DFT results

As measured, CsBr (Pm-3m) has a longitudinal speed of sound of 2.464 km/s (CsCl structure, polycrystal, derived from elastic constants and density, VRH average), a transverse speed of sound of 1.393 km/s (CsCl structure, polycrystal, derived from elastic constants and density, VRH average) and a Debye temperature of 148.8 K (from elastic constants, elastic constants at 4.2 K). Calculations on CsCl-type CsBr with vdW-DF2 yield a longitudinal speed of sound of 2.55 km/s, a transverse speed of sound of 1.43 km/s and a Debye temperature of 135 K.
Experimentally, VO (Fm-3m) has a Debye temperature of 614 K. Calculations on rock-salt VO [Fm-3m] with revTPSS yield a longitudinal speed of sound of 7.10 km/s, a transverse speed of sound of 3.59 km/s and a Debye temperature of 494 K.
Measurements on CrSb2 (Pnnm) find a Debye temperature of 290 K (marcasite/loellingite type, 90 K, calorimetric, maximum of the temperature-dependent Debye temperature). Calculations on CrSb2 [Pnnm] with vdW-DF-cx yield a longitudinal speed of sound of 4.43 km/s, a transverse speed of sound of 2.60 km/s and a Debye temperature of 302 K.
Measurements on As2 Ba1 Mn2 (I4/mmm) find a Debye temperature of 246 K (tetragonal ThCr2Si2-type, calorimetric, low-temperature heat capacity). With MS2, we obtain for tetragonal As2 Ba1 Mn2 [I4/mmm, no. 139] a longitudinal speed of sound of 3.96 km/s, a transverse speed of sound of 2.31 km/s and a Debye temperature of 269 K.
Experiment gives Er3Al5O12 (Ia-3d) a Debye temperature of 630 K. With vdW-DF-cx, we obtain for Er3Al5O12 [Ia-3d] a longitudinal speed of sound of 7.18 km/s, a transverse speed of sound of 4.12 km/s and a Debye temperature of 619 K.
Measurements on CdO (Fm-3m) find a Debye temperature of 255 K (NaCl structure, diffraction, neutral-atom scattering factors, X-ray Debye-Waller factors). Calculations on CdO [Fm-3m] with rev-vdW-DF2 yield a longitudinal speed of sound of 4.99 km/s, a transverse speed of sound of 2.44 km/s and a Debye temperature of 346 K.
As measured, RbF (Fm-3m) has a longitudinal speed of sound of 3.42 km/s (rock salt, polycrystal), a transverse speed of sound of 1.82 km/s (rock salt, polycrystal) and a Debye temperature of 221 K (rocksalt, calorimetric, low-temperature limit). Calculations on rocksalt RbF with BLYP yield a longitudinal speed of sound of 3.39 km/s, a transverse speed of sound of 1.92 km/s and a Debye temperature of 218 K.
When SnO2 (P42/mnm) is measured, the longitudinal speed of sound is 6.95 km/s (cassiterite), the transverse speed of sound is 3.84 km/s (rutile) and the Debye temperature is 563 K (rutile). Calculations on rutile SnO$_2$ with AM05 yield a longitudinal speed of sound of 6.69 km/s, a transverse speed of sound of 3.61 km/s and a Debye temperature of 508 K.
Calculations on ZrSiS [P4/nmm] with vdW-DF2 yield a longitudinal speed of sound of 6.58 km/s, a transverse speed of sound of 3.94 km/s and a Debye temperature of 487 K.
In the lab, CsBi2 (Fd-3m) shows a Debye temperature of 123 K (single crystal, calorimetric, low-temperature specific heat). With PBEsol, we obtain for Laves phase CsBi2 [Fd-3m] a longitudinal speed of sound of 2.40 km/s, a transverse speed of sound of 1.20 km/s and a Debye temperature of 120 K.
Experiment gives RbI (Fm-3m) a longitudinal speed of sound of 2.231 km/s (NaCl structure, polycrystal, derived from elastic constants and density, VRH average), a transverse speed of sound of 1.198 km/s (298 K) and a Debye temperature of 103 K (from elastic constants). Calculations on rock-salt RbI [Fm-3m] with vdW-DF-cx yield a longitudinal speed of sound of 2.21 km/s, a transverse speed of sound of 1.21 km/s and a Debye temperature of 101 K.
Experimentally, Mo3Sb7 (Im-3m) has a Debye temperature of 283 K (polycrystal, calorimetric, relaxation calorimetry). With AM05, we obtain for Mo3Sb7 [Im-3m] a longitudinal speed of sound of 4.80 km/s, a transverse speed of sound of 2.61 km/s and a Debye temperature of 311 K.